| Crystal | Symmetry | Case | Theory | Remark | Result | measured |
|---|---|---|---|---|---|---|
| SrNiIn<sub>4</sub> intermetallic | Cmcm, No. 63 | (100) face, spin-paired calculation | PBEsol | - | E<sub>vac</sub> − E<sub>F</sub> 3.83 eV | - |
| PtSi<sub>3</sub>P<sub>2</sub> | P1, No. 1 | (-112) face | r2SCAN | - | surface energy σ 1.28 J/m² | - |
| MgZn4O5 | Cmc21 | - | r2SCAN | - | calculated electronic band gap 1.73 eV | Zn0.8Mg0.2O (alloy, wurtzite, P63mc): optical gap = 3.75 eV (film, 300 K, nominal composition, Mg fraction 0.1725 by EDX, Tauc plot of absorption) |
| hafnium gallium nitride (Hf<sub>2</sub>GaN) | P6<sub>3</sub>/mmc, No. 194 | - | the Boltzmann equation for a metal (on r²SCAN's electron-phonon coupling, with PBEsol's spin-orbit correction) | - | conduction-electron mean free path at room temperature calculated with r2SCAN plus any correction for spin-orbit interaction 7.2 nm; resistivity due to electron-phonon scattering at room temperature 25.96 μΩ·cm; ρ(300 K) for 8 nm × 8 nm wire (r2SCAN, SOC-corrected where applicable) 39.7 μΩ·cm; r2SCAN Drude scattering time τ of electrons at room temperature, including any SOC correction 11.0 fs; resistivity anisotropy ρ<sub>max</sub>/ρ<sub>min</sub> (r2SCAN, with any spin-orbit correction) 1.63; r2SCAN electron-phonon resistivity at room temperature in the lowest-resistivity direction, including any SOC correction 22.62 μΩ·cm | - |
| Ga2AlAsTe3 | P1 | - | r2SCAN | - | K<sub>0</sub> 38 GPa | - |
| strontium yttrium aluminum oxide (Sr<sub>6</sub>Y<sub>2</sub>Al<sub>4</sub>O<sub>15</sub>) | C2, No. 5 | - | r2SCAN | - | percentage of the positive CTE contribution offset by negative-Grüneisen modes at room temperature (r2SCAN) 0.00 %; fully quasi-harmonic mean linear thermal expansivity at room temperature computed with r2SCAN 10.8 ppm/K; abs(mean α<sub>L</sub>(300–1000 K) − 5 × 10⁻⁶/K) by r²SCAN 6.48 ppm/K | - |
| InPS4 | I-4 | - | HSE06 | - | calculated minimum vertical gap between the valence and conduction bands 3.68 eV; volumetric mass density 2.98 g/cm3; energy above the convex hull of competing phases -16 meV per atom | band gap = 3.44 eV, density = 3.16 g/cm³ (tetragonal) |
| scandium titanium nitride (ScTi<sub>3</sub>N<sub>4</sub>) | I4/mmm, No. 139 | - | r2SCAN | - | volume per atom 9.9 A^3/atom | - |
| strontium bismuth oxide (SrBi<sub>2</sub>O<sub>6</sub>) | P-31m, No. 162 | - | G0W0@r²SCAN | - | onset energy of fast electron-initiated impact ionization (G0W0) 7.52 eV; calculated E<sub>g</sub> (G0W0, as used in the ionization rates) 3.10 eV; G0W0 electron lifetime at 15 eV above the CBM 1.96 fs | optical gap = 2.0 eV (diffuse reflectance) |
| bismuth rhodium sulfide (BiRhS) | P2<sub>1</sub>3, No. 198 | temperature: 300, mass of: Bi, mass: 103.0 | Boltzmann equation in r²SCAN+rVV10, with Bi's mass set to 103 | - | relative coherence contribution to the lattice thermal conductivity at room temperature (BTE, r2SCAN, one element's mass changed) 0.36 %; relative weight of four-phonon processes in the scattering of heat-conducting phonons at room temperature after changing the mass of one atomic species (r2SCAN Boltzmann transport) 3.1 %; phonon MFP at 50% κ<sub>L</sub> accumulation at room temperature from the r2SCAN BTE with the atomic mass of one element modified 114.8 nm; a-axis lattice thermal conductivity κ<sub>lat</sub> at room temperature with mass substitution on one element (r2SCAN, phonon BTE) 17.09 W m-1 K-1; κ<sub>l</sub>,b (300 K, BTE, r2SCAN, mass substitution on one element) 17.09 W m-1 K-1; c-axis lattice thermal conductivity at room temperature from the Boltzmann transport equation in r2SCAN with the atomic mass of one element altered 17.09 W m-1 K-1 | - |
| Ga<sub>2</sub>MgGeN<sub>4</sub> | I-42m, No. 121 | - | r2SCAN | - | formation energy from the elements -0.66 eV/atom | - |
| Cd<sub>3</sub>Se<sub>2</sub>S | Cmc2<sub>1</sub>, No. 36 | - | r2SCAN | - | piezoelectric d coefficient for hydrostatic loading 0.3 pC/N; minimum principal strain per unit electric field along the polar axis -3.9 pC/N; maximum shear piezoelectric coefficient 11.32 pC/N; max. thickness-shear k² 2.9 % | - |
| rutile IrO<sub>2</sub> | - | - | the Boltzmann equation for a metal (r²SCAN, scaled by Ziman's formula, with PBEsol's spin-orbit correction) | - | phonon-limited resistivity at 77 K from the Ziman formula (r2SCAN, including any spin-orbit correction) 0.74 μΩ·cm | - |
| lanthanum zinc antimonide (La<sub>2</sub>ZnSb<sub>4</sub>) | P-4m2, No. 115 | - | r2SCAN | - | volumetric mass density 6.82 g/cm3; energy above the convex hull of competing phases -24 meV per atom; cohesive energy (E<sub>coh</sub>) 3.73 eV/atom; density of states at the Fermi energy 0.39 per eV per atom | - |
| iron carbide (Fe<sub>7</sub>C<sub>3</sub>) | P6<sub>3</sub>mc, No. 186 | - | r2SCAN | - | total magnetic moment per atom 1.49 μ_B/atom | - |
| Ag2CdSiO4 | I-4 | - | HSE06 | - | volume per atom 13.5 A^3/atom | - |
| tantalum niobium telluride (Ta<sub>2</sub>NbTe<sub>6</sub>) | C2/m, No. 12 | - | r²SCAN+rVV10, harmonic | - | lowest phonon frequency at cell-doubling wave vectors from r2SCAN (negative values denote imaginary modes) 20 cm-1; ω<sub>max</sub>(Γ) (r2SCAN, no LO-TO splitting) 248 cm-1; r2SCAN frequency of the lowest optical mode at Γ (negative values denote imaginary frequencies) 52 cm-1; ⟨ω<sub>ph</sub>⟩ (r2SCAN) 128 cm-1; zero-point energy E<sub>ZP</sub> from r2SCAN phonons 23.7 meV per atom; r2SCAN first phonon gap ω<sub>top</sub>/ω<sub>bottom</sub> (no gap = 1) 1 | - |
| YFeCo3B | P6/mmm | - | r2SCAN | - | volumetric mass density 7.31 g/cm3; energy above the convex hull of competing phases 74 meV per atom; cohesive energy (E<sub>coh</sub>) 5.11 eV/atom; density of states at the Fermi energy 0.69 per eV per atom | - |
| zinc-blende AlAs | F-43m | - | HSEsol | - | calculated minimum vertical gap between the valence and conduction bands 2.90 eV; calculated E<sub>gap</sub> with SO coupling 1.89 eV; volumetric mass density 3.75 g/cm3; energy above the convex hull of competing phases -606 meV per atom | smallest direct gap = 3.13 eV (Γ point), band gap = 2.16 eV (298 K), density = 3.74 g/cm³ (zincblende, 300 K) |
| iron cobalt germanide (Fe<sub>2</sub>Co<sub>3</sub>Ge) | P-3m1, No. 164 | j: 0.3, double counting: fixed, bands: r2scan, kelvin: 600 | r²SCAN+DMFT at 600 K with J = 0.3 eV and a fixed double counting, paramagnetic, with an assumed rate for phonons | - | electrical resistivity ρ of the paramagnetic phase at 600 K from DMFT 78 μΩ·cm | - |
| γ-CuI | - | gap: HSE06, wavelength: 589, thickness: 500 | r²SCAN+rVV10 with independent particles and HSE06's gap | - | spread of the absorption onset energy E<sub>onset</sub> between polarisations 0.00 eV; α(589 nm) 0.00 per μm; photovoltaic efficiency limit for an absorber thickness of 500 nm 7.7 %; ε<sub>∞</sub> (IPA) 5.32 | electronic permittivity = 5.5 (optical dielectric constant) |
| Ge<sub>2</sub>Te<sub>3</sub> | C2, No. 5 | - | vdW-DF-cx | - | volumetric mass density 5.41 g/cm3; energy above the convex hull of competing phases 117 meV per atom | - |
| Gd2S3-type Y2O3 | Pnma | - | Boltzmann equation in the hybrid HSE06 | - | coherence (tunnelling) conductivity normalised to total κ<sub>L</sub> at room temperature (HSE06 + BTE) 21.65 %; κ<sub>ph</sub> anisotropy ratio (max/min, 300 K, HSE06-BTE) 2.65; lattice thermal conductivity along the least conductive direction at room temperature (BTE, HSE06) 1.62 W m-1 K-1; mean relative phonon linewidth at room temperature (BTE, HSE06) 4.88 %; Tr(κ<sub>ph</sub>)/3 at room temperature at the HSE06 level 2.91 W m-1 K-1 | Y2O3 (cubic, Ia-3): thermal conductivity = 14 W/(m K) (polycrystal, 300 K) |
| SnMoO4 | I41md | - | r2SCAN | - | formation energy from the elements -1.93 eV/atom | - |
| NdOCl | P4/nmm, No. 129 | - | HSE06 | 4f levels left out | calculated minimum vertical gap between the valence and conduction bands 6.15 eV | NdOCl (P4/nmm): band gap = 4.57 eV (nanostructure) |
| Sc<sub>4</sub>GeN<sub>3</sub> | P6<sub>3</sub>/mmc, No. 194 | - | r²SCAN, with independent particles | - | Im(ñ) of the film at 365 nm 1.50; index of refraction of the film at 365 nm 2.27 | - |
| NiAs-type ScTe | P63/mmc | - | vdW-DF3-opt2 | - | volume per atom 25.1 A^3/atom | - |
| manganese indium germanide (Mn<sub>2</sub>In<sub>2</sub>Ge) | P-3m1, No. 164 | - | r2SCAN | - | formation energy from the elements -0.04 eV/atom | - |
| Y<sub>2</sub>Ni<sub>3</sub>In<sub>5</sub> intermetallic | Cmc2<sub>1</sub>, No. 36 | - | r2SCAN | - | formation energy from the elements -0.44 eV/atom | - |
| AuCu3-type Sn<sub>3</sub>Th | - | (110) face | r²SCAN+rVV10 | - | E<sub>vac</sub> − E<sub>F</sub> 4.11 eV | - |
| Ga<sub>4</sub>GeBi<sub>2</sub>Te | I-42m, No. 121 | - | r²SCAN+rVV10 | - | volume per atom 28.8 A^3/atom | - |
| SrPbO2 | P21/m | - | r2SCAN | - | modulus of elasticity in shear 14 GPa; elastic modulus 35 GPa | - |